Computed values

Calculations on Cu12Sn3Sb (space group No. 25) ((001)-plane biaxial strain: +1.5%) with r2SCAN yield a calculated band gap of 0.00 eV.
Measurements on SnSe (Pnma) find a band gap of 0.85 eV (300 K, infrared absorption edge). Calculations on SnSe (space group No. 194) with HSE06 yield a calculated band gap of 0.00 eV.
With r2SCAN, we obtain for Ag5AuSn2 (space group Amm2) a calculated band gap of 0.00 eV.
Calculations on AlGe2TaO6 (space group No. 225) (pressure: 5 GPa) with PBEsol yield a calculated band gap of 1.99 eV.
Calculations on cubic perovskite RbSnI3 with B3LYP yield a calculated band gap of 1.48 eV.
With RPBE, we obtain for ZnSiCS (space group No. 156) (in the unit cell of CdSiCS) a calculated band gap of 0.45 eV.
With rVV10, we obtain for PbHgSe2 (space group No. 156) a calculated band gap of 0.23 eV.
With PBEsol, we obtain for MgZnHg6SeSTe6 (space group No. 160) a calculated band gap of 0.00 eV.
With LDA, we obtain for MnCoB2 (space group No. 31) (-1% uniaxial deformation along [100]) a calculated band gap of 0.00 eV.
Calculations on LuNbO4 (space group P-4m2) with HSE06 yield a calculated band gap of 3.05 eV.
Calculations on ordered W0.5Mo0.5O3 (space group No. 6) with PBE0@PBE yield a calculated band gap of 3.73 eV.
With rev-vdW-DF2, we obtain for VSn2S6 (space group P-3m1) (-1.5% uniaxial strain along [0001]) a calculated band gap of 0.00 eV.